DFT results

Ba2SbCl (R-3m); r2SCAN, of the electrons alone, at long wavelengths; birefringence δ: 0.228; index of refraction: 2.482
Cs2GeF6 (Fm-3m); r2SCAN, of the electrons alone, at long wavelengths; index of refraction: 1.420; birefringence δ: 0.000
Sr2AlNbO6 (Fm-3m); r2SCAN; ρ_calc: 5.50 g/cm^3; formation energy with respect to competing phases: -47 meV atom⁻¹; cohesive energy: 6.35 eV atom⁻¹
RbPbBr3 (Cmcm); r2SCAN+rVV10, averaged at 300 K; average hole effective mass: 0.73 m0
rocksalt SnAs (Fm-3m); r2SCAN+rVV10, Reuss's bound at 300 K; r2SCAN Reuss-averaged bulk modulus at room temperature: 70 GPa
ZrBeSi (P63/mmc); anisotropic Eliashberg theory in PBEsol; anisotropic Eliashberg T_c: 0.0 K
Ba2BiCl (R-3m), gap: own, wavelength: 2000, thickness: 500; r2SCAN+rVV10 with independent particles and r2SCAN+rVV10's gap, at 2000 nm; n at 2000 nm (for ħω < direct E_g): 2.86; birefringence at 2000 nm (if below the direct band gap): 0.011
Cs3AlF6 (Fm-3m); PBE0; magnetic moment: 0.0 μB/atom
TaBeB (P-6m2); PBEsol; product λ⟨ω²⟩ of EPC constant and mean square phonon frequency: 150 meV²; logarithmic average phonon frequency ω_log: 30.8 meV
CsPbBr3 (Cmcm); HSE06; calculated minimum direct band gap: 3.58 eV
Ca2SbI (R-3m); r2SCAN+rVV10; ρ_calc: 4.00 g/cm^3; formation energy with respect to competing phases: 14 meV atom⁻¹; cohesive energy: 3.65 eV atom⁻¹
LiSiB (F-43m); r2SCAN; lattice thermal conductivity anisotropy ratio κ_max/κ_min at room temperature (BTE, r2SCAN): 1.00; r2SCAN BTE phonon thermal conductivity κ_ph in the direction of poorest heat conduction at room temperature: 44.47 W/mK; mean phonon Γ/ω at room temperature (r2SCAN BTE): 0.9 %; max. principal κ_L (300 K, BTE, r2SCAN): 44.47 W/mK; phonon mean free path at 50% cumulative lattice thermal conductivity at room temperature (BTE, r2SCAN): 82.0 nm; Tr(κ_L)/3 of the isotopically pure material at room temperature (BTE, r2SCAN functional): 47.79 W/mK
Ca2BiI (R-3m); r2SCAN+rVV10 (remark: without LO-TO splitting); ω_max(Γ): 202 1/cm
NaLiS (P4/nmm); PBEsol; ρ_calc: 1.99 g/cm^3
D019 Mg0.75Cd0.25; r2SCAN; electrical resistivity at 300 K: 7 μΩ·cm
Rh2ZnB2 (I4/mmm); PBEsol with the coupling to phonons; Sommerfeld coefficient: 3.34 mJ/(mol K²)
CaPtSi(502) surface (P213); r2SCAN; surface energy σ: 1.3 J/m2
TlLaSe2 (R-3m); r2SCAN+rVV10; E_form: -1.6 eV atom⁻¹
KLiTe (P4/nmm); r2SCAN; volumetric heat capacity at 298 K in the harmonic approximation (r2SCAN): 1.30 MJ/(m³·K)
fluorite-type ScH2; r2SCAN; G-modulus: 73 GPa; Young's modulus of elasticity: 177 GPa
half-Heusler ZrRhSb, element: Sb; PBEsol, harmonic; lowest non-acoustic phonon frequency at Γ using the PBEsol functional (negative values denote imaginary modes): 187 1/cm; PBEsol maximum zone-center phonon frequency without the nonanalytic term: 211 1/cm; lowest phonon frequency at cell-doubling q-points (PBEsol, negative if imaginary): 103 1/cm; largest imaginary phonon frequency from PBEsol (shown as negative, 0 if none): 0 1/cm; upper edge of the PBEsol phonon spectrum: 248 1/cm; average phonon frequency (PBEsol): 167 1/cm
Ba2SbI (R-3m); r2SCAN+rVV10; lowest optical phonon frequency at Γ: 58 1/cm; wavenumber of the highest vibrational mode at the Brillouin zone center with TO–LO splitting: 143 1/cm
RbPbI3 (Cmcm); r2SCAN+rVV10; electron effective mass for density of states calculations: 1.42 m0; electron effective mass in the lightest direction: 0.27 m0; maximum directional electron effective mass: 3.15 m0; energy separation to the next conduction band at the CBM: 0.22 eV; hole density-of-states effective mass: 1.23 m0; minimum eigenvalue of the hole effective-mass tensor: 0.44 m0
fluorite-type RhH2; r2SCAN; clean-limit coherence length: 2517 nm; intrinsic London penetration depth calculated with r²SCAN: 40 nm; λ_ep⟨(ħω)²⟩ with the r²SCAN functional: 1742 meV²; logarithmic average phonon frequency ω_log in r2SCAN: 34.2 meV
Tl3GaF6 (Fm-3m); r2SCAN; E_form: -2.3 eV atom⁻¹
Ce3SnN (Pm-3m); r2SCAN (remark: the magnetic order is undecided); maximum local moment m_max: 0.84 μB; spontaneous magnetization: 0.00 T; magnitude of the spin polarisation of the Fermi-level density of states: 0.0 %; energy of the lowest non-ferromagnetic order relative to the ferromagnetic state: -3 meV per magnetic atom
LiBeAs (P4/nmm); r2SCAN; mean atomic volume: 14 Å3/atom [lab value: volume = 14.57 Å³/atom (diffraction)]
Cr3Ge (Pm-3n); r2SCAN; ρ_calc: 7.43 g/cm^3; formation energy with respect to competing phases: 37 meV atom⁻¹; cohesive energy: 3.56 eV atom⁻¹; total DOS at the Fermi energy: 0.61 per eV per atom [lab value: density = 7.28 g/cm³ (cubic)]
KMgAs (P4/nmm); Boltzmann equation in r2SCAN; off-diagonal fraction κ_OD/κ_L at room temperature (BTE, r2SCAN): 2 %; directionally averaged lattice contribution to the thermal conductivity at room temperature (DFT, r2SCAN): 4.47 W/mK; lattice thermal conductivity anisotropy ratio κ_max/κ_min at room temperature (BTE, r2SCAN): 3.07; r2SCAN BTE phonon thermal conductivity κ_ph in the direction of poorest heat conduction at room temperature: 1.88 W/mK; mean phonon Γ/ω at room temperature (r2SCAN BTE): 1.4 %
KSbSe2 (R-3m); HSE06; calculated minimum direct band gap: 1.67 eV
trirutile-type Li2GeF6; r2SCAN+rVV10; mean atomic volume: 10 Å3/atom [lab value: Li2GeF6 (P321): volume = 10.48 Å³/atom (diffraction)]
YOI (P4/nmm); DD-r2SCANH with spin-orbit coupling; bandgap difference (lowest direct − fundamental, DD-r2SCANH): 0.25 eV